DFT results

| Compound | Method | Volume [A^3/atom] | expt. |
|---|---|---|---|
| hexagonal close-packed Rh | DFT-LDA | 13 | Rh (Fm-3m): volume = 13.75 Å³/atom (diffraction) |